| formula | symmetry | case | experimental value | theory | remark | E_surf [J/m²] |
|---|---|---|---|---|---|---|
| Al3NAs2 | I-4m2 | (100) surface, 3.8 Å film | - | PET-OMAD-S (machine-learned potential) | - | 0.7 |
| GdScO3 (gadolinium scandium oxide) | #62 | (100)-oriented surface, 8.7 Å thick layer | - | rigid-ion Morse (force field) | - | 1.4 |
| Ti3CN2 | #71 | (001)-oriented surface, 13.5 Å thick layer | - | r²SCAN | doubtful: it includes the strain energy of another functional's geometry | 2.8 |
| VW2Si6 | Immm | (001) surface, 9.5 Å film | - | r²SCAN | doubtful: it includes the strain energy of another functional's geometry | 3.0 |
| chalcopyrite silver aluminum ditelluride | - | (110)-oriented surface, 11.0 Å thick layer | - | GGA-PBEsol | doubtful: it includes the strain energy of another functional's geometry | 0.3 |
| Au4Ag | #166 | (10-11)-oriented surface, 7.4 Å thick layer | - | MACE-MPA-0 (machine-learned potential) | - | 0.8 |
| TiGeO4 | #65 | (010)-oriented surface, 16.3 Å thick layer | - | revPBE | doubtful: it includes the strain energy of another functional's geometry | 0.7 |
| NiSi2P3 | #44 | (010)-oriented surface, 11.1 Å thick layer | - | PET-OMat-S (machine-learned potential) | - | 0.8 |
| ferroelectric orthorhombic hafnium(IV) oxide | - | (100)-oriented surface, 7.8 Å thick layer | - | SevenNet-l3i5 (machine-learned potential) | doubtful: the cells may differ in a second way, such as a distortion that only some of them made, so their differences needn't come from the stated change | 1.1 |
| trirutile zinc antimonate | - | (001)-oriented surface, 4.7 Å thick layer | - | PBE+D3(BJ) | doubtful: it includes the strain energy of another functional's geometry | 2.1 |
| Ba2AlAs | Amm2 | (010) surface, 12.7 Å film | - | GGA-PBE | - | 0.6 |
| SrCaOsH6 | #216 | (110)-oriented surface, 5.2 Å thick layer | - | PET-OMAD-S (machine-learned potential) | - | 0.6 |
| EuTe (europium monotelluride) | #225 | (001)-oriented surface, 9.6 Å thick layer | - | PET-OMat-S (machine-learned potential) | - | 0.3 |
| Nb2O5 | Pmmn | (010) surface, 12.9 Å film | - | RPBE | doubtful: it includes the strain energy of another functional's geometry | 0.3 |
| Li4Cl3Br | #12 | (010)-oriented surface, 7.3 Å thick layer | - | GGA-PBE | doubtful: it includes the strain energy of another functional's geometry | 0.3 |
| In4S5Se | #5 | (100)-oriented surface, 4.9 Å thick layer | - | SevenNet-l3i5 (machine-learned potential) | - | 0.3 |
| BaSrTiSnO6 | #82 | (100)-oriented surface, 11.3 Å thick layer | - | PET-OMat-S (machine-learned potential) | - | 0.9 |
| Cd2SSe | #160 | (11-20)-oriented surface, 4.3 Å thick layer | - | DFT-LDA | doubtful: it includes the strain energy of another functional's geometry | 0.4 |
| PdNiSi2 | #59 | (010)-oriented surface, 4.9 Å thick layer | - | r²SCAN | - | 1.4 |
| zinc-blende AlAs | F-43m | (110) surface, 6.0 Å film | - | vdW-DF | - | 0.8 |
| TiMoSi2 | Imm2 | (100) surface, 9.2 Å film | - | GGA-PBEsol | - | 2.2 |
| bcc Fe | Im-3m | (111) surface, 8.1 Å film | Fe (Im-3m): mean surface energy = 2.475 J/m² (extrapolated to 0 K, from the liquid's surface tension) | GGA-PBEsol | - | 3.2 |
| Zn3Si2GeN6 | P31m | (10-10) surface, 9.4 Å film | - | PET-MAD-S 1.6+D3(BJ) (machine-learned potential) | - | 1.6 |
| NaCl-type ytterbium(II) sulfide | - | (001)-oriented surface, 14.1 Å thick layer | - | SCAN | doubtful: it includes the strain energy of another functional's geometry | 0.6 |